Simulation summary

| Formula | Space group | Case | Method | Remark | Result | measured |
|---|---|---|---|---|---|---|
| triclinic NaLa2CuW4O16 | P1 | - | HSE06 | - | net spin moment 0.00 μ_B/atom | - |
| orthorhombic Ag2CdGeS4 | Pmn21 | - | r2SCAN | - | calculated smallest direct band-gap energy E_g,dir 1.06 eV | Ag2CdGeS4 (Pna21): band gap 2.32 eV (UV/vis/NIR diffuse reflectance) |
| RbIn | R-3m | (0001) surface | r2SCAN | - | surface formation energy 0.04 J m⁻² | - |
| Mg2SnGeP4 | I-4 | (001) surface | r2SCAN | may be polar | surface formation energy 0.92 J m⁻² | - |
| Nb5Se8 | C2/m | - | r2SCAN+rVV10 | - | formation energy -1.02 eV atom⁻¹ | - |
| orthorhombic TlFeO3 | Pnma | - | HSE06 | - | atomic volume 11.3 Å3/atom | volume 11.28 Å³/atom (diffraction) |
| CuBC4N4 | P-43m | - | DD-r2SCANH with spin-orbit coupling | - | smallest vertical gap relative to the band gap E_g, both from DD-r2SCANH 0.15 eV | - |
| Hf3Fe2Si3 | Cmcm | - | r2SCAN | - | atomic volume 15.4 Å3/atom | - |
| trigonal Ti4Al2CN | P-3m1 | - | r2SCAN | - | calculated energy band gap 0.00 eV | - |
| triclinic GaVO3 | P-1 | - | r2SCAN+U | - | net spin moment 0.00 μ_B/atom | - |
| cubic ordered Hf0.25Ti0.75N | Pm-3m | - | r2SCAN | - | atomic volume 10.1 Å3/atom | - |
| monoclinic ordered CuAlTe1.5S0.5 | C2 | - | the study of doping limits (r2SCAN+rVV10, against HSE06's band edges) | - | n-type doping limit (E_CBM − E_F) 1.15 eV; p-type doping limit above the VBM -0.15 eV; lesser of the p-type doping limit above E_V and the n-type doping limit below E_C -0.15 eV | - |
| tetragonal ordered Mg0.5Cd0.5SiAs2 | I-4 | substitutional B on the Si site (BSi) | the study of a defect (r2SCAN, along one configuration coordinate) | - | total Huang-Rhys (HR) factor of the defect centre 4.1; room-temperature linewidth of the acceptor emission band 0.22 eV | - |
| SrSc17B36 | R-3m | - | r2SCAN | - | crystal density 3.71 g/cm^3; formation energy with respect to competing phases 65 meV atom⁻¹; cohesive energy E_c 6.24 eV atom⁻¹; total density of states (TDOS) at E_F 0.27 per eV per atom | - |
| wurtzite-derived zinc silicon nitride | - | - | r2SCAN, without spin-orbit coupling, over all directions | - | m_e* 0.35 m₀ | - |
| tetragonal Zr2N | P42/mnm | - | r2SCAN | - | modulus of rigidity (G) 77 GPa; E-modulus 202 GPa | - |
| tetragonal GaGe2Sb | I-42d | start: HSE06 | G₀W₀@HSE06 | - | smallest direct quasiparticle gap from G0W0 on top of HSE06 0.43 eV; E_g^dir − E_g (HSE06+G0W0) 0.00 eV | - |
| gamma-lithium beryllium silicate(110) slab | - | - | HSE06, as a correction to r2SCAN+rVV10 | - | HSE06 ionization potential 7.78 eV; hybrid-functional (HSE06) electron affinity at the most stable facet 0.05 eV | - |
| monoclinic NbWO5 | C2/c | - | r2SCAN+U | - | net spin moment 0.00 μ_B/atom | - |
| antifluorite magnesium silicide | - | - | PBEsol | - | bulk elastic modulus 56 GPa | bulk modulus 57 GPa |
| cubic Zr2MoPd | Fm-3m | - | r2SCAN | - | bulk elastic modulus 159 GPa | - |
| Co2MnAl | Fm-3m | - | r2SCAN | - | bulk elastic modulus 198 GPa | - |
| KBa2I5 | P21/c | - | r2SCAN+rVV10 | - | net spin moment 0.00 μ_B/atom | - |
| rhombohedral Ta4Ru | R-3m | - | r2SCAN | - | formation energy -0.23 eV atom⁻¹ | - |
| monoclinic strontium magnesium tungstate(31-1) slab | C2/m | - | r2SCAN | - | surface formation energy 1.22 J m⁻² | - |
| monoclinic Mn5Fe2(100) slab | C2/c | - | r2SCAN | - | E_vac − E_F 3.50 eV | - |
| rhombohedral ScGa(BO3)2 | R-3 | - | HSE06 | - | net spin moment 0.00 μ_B/atom | - |
| SnWO4 | Pnna | - | HSE06 | - | calculated smallest direct band-gap energy E_g,dir 2.41 eV; crystal density 7.31 g/cm^3; formation energy with respect to competing phases 11 meV atom⁻¹ | SnWO4 (β, cubic, P213): band gap 2.6 eV |
| tetragonal Cs3Mo2N5 | I41 | - | HSE06 | - | calculated energy band gap 2.48 eV | - |
| Laves phase Ti2Ni3Si(10-11) slab | - | NM calculation | PBEsol | - | E_vac − E_F 3.87 eV | - |
| cubic SrGe26Te27 | Fm-3m | - | HSEsol | - | atomic volume 26.0 Å3/atom | - |
| orthorhombic CdVO3 | Pnma | - | r2SCAN | - | bulk elastic modulus 94 GPa | - |